Computed values

delafossite CuScO2 (space group R-3m)
functional: HSEsol
volume: 12.4 Å³ per atom
observed: volume = 12.75 Å³/atom (diffraction)

UCo3Be2 (space group P6/mmm)
functional: r²SCAN
energy of formation: -0.14 eV per atom

PdHf31O64 (space group Cmm2)
functional: r²SCAN
volume: 11.2 Å³ per atom

Fe3Ge4As3 (space group Im-3m)
functional: r²SCAN
energy of formation: 0.09 eV per atom

ThPt12 (space group I4/mmm), (112) surface
functional: r²SCAN
surface energy: 1.55 J/m²

Mn3Al (space group Fm-3m)
functional: r²SCAN
bulk modulus: 91 GPa

YMgF5 (space group C2/c), (010) face
functional: r²SCAN
adsorption energy of CO by r2SCAN: -0.31 eV

HfZr3Sn4O12 (space group Pc)
functional: r²SCAN
energy of formation: -2.69 eV per atom

InNbMoO7 (space group Pca2_1)
functional: r2SCAN+rVV10
net moment: 0.00 μB per atom

KZrNTe (space group P4/nmm)
functional: r²SCAN
density: 4.26 g/cm³
cohesive energy: 4.74 eV/atom
states at Fermi level: 0.037 per eV per atom

LiGdHg2Cd12S16 (space group I-42m)
functional: r2SCAN+rVV10
density: 5.02 g/cm³
energy above competing phases: 51 meV/atom
cohesive energy: 3.08 eV/atom

Ba2SrLa2Cu2Ti3O15 (space group Pma2)
functional: r2SCAN+U
energy of formation: -2.98 eV per atom